DFT results

| crystal | symmetry | case | theory | remark | result | experimental value |
|---|---|---|---|---|---|---|
| trigonal SrAs2O6 | P-31m, No. 162 | - | LDA | - | frequency of the lowest Γ-point optical mode (negative values denote imaginary frequencies) 135.2 cm⁻¹ | - |
| wurtzite GaAs | P63mc | - | Tersoff (force field) | - | bulk modulus K 74 GPa | GaAs (zincblende, F-43m): bulk modulus 75.5 GPa (300 K) |
| rhombohedral Co3PtSi4 | R3, No. 146 | - | GFN1-xTB (tight binding) | - | volume per atom 13 A^3/atom | - |
| cubic Ru2Cu | Fm-3m, No. 225 | - | PBEsol | - | volume per atom 14 A^3/atom | - |
| trigonal Rb4HfPtBr12 | P-3m1, No. 164 | - | PBEsol | - | volume per atom 33 A^3/atom | - |
| Ge-I | - | - | PBE | - | G_H 43.36 GPa; modulus of elasticity (Hill average) 105.1 GPa; energy per atom referenced to the P63/mmc structure -7.67 meV atom⁻¹; ν (Hill average) 0.211; Vickers hardness H_V from an empirical formula 6.548 GPa; v_L (polycrystal) 4.854 km/s | shear modulus 54.8 GPa, Young's modulus 138 GPa, Poisson's ratio 0.207 (isotropic average of measured elastic constants), microindentation hardness 800 kgf/mm² (single crystal), longitudinal speed of sound 5.41 km/s |
| cubic Cs2GeI6 | Fm-3m, No. 225 | -3.6% strain along [110], no Poisson relaxation | SevenNet-0 (machine-learned potential) | without LO-TO splitting | ω_max(Γ) 134 cm⁻¹ | - |
| CsCl-type RuGa | - | - | revPBE | - | bulk modulus K 180 GPa | - |
| tetragonal Hf2ZrTiS8 | P-42m, No. 111 | - | PBE | - | calculated min. direct gap 0.666 eV | - |
| tetragonal Cu4SbAs | P4mm, No. 99 | - | PBE | - | density of electronic states g(E) within roughly 0.2 eV on either side of the Fermi level 0.341 states/eV per atom | - |
| cubic Fe | Fm-3m, No. 225 | - | SevenNet-l3i5 (machine-learned potential) | - | volume per atom 11 A^3/atom | volume 11.58 Å³/atom (diffraction) |
| orthorhombic CaCeZr2O7 | Imma, No. 74 | +3% (100) biaxial strain, out-of-plane dimension fixed | MACE-MPA-0 (machine-learned potential) | - | strain energy E_s 23.67 meV atom⁻¹; half-trace of the in-plane stress tensor (compression negative) 8.499 GPa | - |
| monoclinic Mg3Ni3VO8 | C2/m, No. 12 | - | r2SCAN | - | maximum spin magnetic moment on a single atom 1.670 Bohr magnetons | - |
| InGa3N2As2 | Pm | +0.5% uniaxial strain along [010] | WC | - | volume per atom 18 A^3/atom | - |
| tetragonal Pt2ZnAg | P4/mmm, No. 123 | - | MACE-MPA-0 (machine-learned potential) | - | volume per atom 16 A^3/atom | - |
| hexagonal K3Cl2Br | P-6m2, No. 187 | - | HSE06@PBE | - | calculated min. direct gap 5.431 eV | - |